[DFT (r2SCAN)] CaPb2WO6 [P21/c]: average volume per atom = 14.1 A^3/atom
[r²SCAN+rVV10] C2H5N3NaO4PS [P-1]: average volume per atom = 11.1 A^3/atom; vs experiment: volume 12.25 Å³/atom (diffraction)
[DFT (r2SCAN)] LaK2RbF6 [R3]: average volume per atom = 21.6 A^3/atom
[DFT (r2SCAN)] Hf2InC [R3m]: average volume per atom = 17.6 A^3/atom
[r²SCAN+rVV10] Ba2Te3 [I41/amd]: average volume per atom = 37.3 A^3/atom
[DFT (r2SCAN)] MnMgB14 [Imma]: average volume per atom = 7.8 A^3/atom
[r²SCAN+rVV10] Y4NiTe3 [Cmmm]: average volume per atom = 27.7 A^3/atom
[r²SCAN+rVV10] PaRb3S4 [Cmmm]: average volume per atom = 31.2 A^3/atom
[DFT (r2SCAN)] IrCaP [Pmc21]: average volume per atom = 19.4 A^3/atom
[DFT (r2SCAN)] AuRh5Y6 [Cmmm]: average volume per atom = 20.5 A^3/atom
[DFT (r2SCAN)] La5Rh15B4 [P4/mmm]: average volume per atom = 15.8 A^3/atom
[DFT (r2SCAN)] PdNa2SeS [Cmc21]: average volume per atom = 21.3 A^3/atom
[r²SCAN+rVV10] C9H10N2OS [P21]: average volume per atom = 9.8 A^3/atom; vs experiment: volume 10.15 Å³/atom (100 K, diffraction)
[DFT (r2SCAN)] LiGaS2O8 [C2/m]: average volume per atom = 10.9 A^3/atom
[DFT (r2SCAN)] Sn2InPd2RhY3 [Amm2]: average volume per atom = 21.4 A^3/atom
[r²SCAN+rVV10] GaAgBa2Se5 [Cmc21]: average volume per atom = 27.8 A^3/atom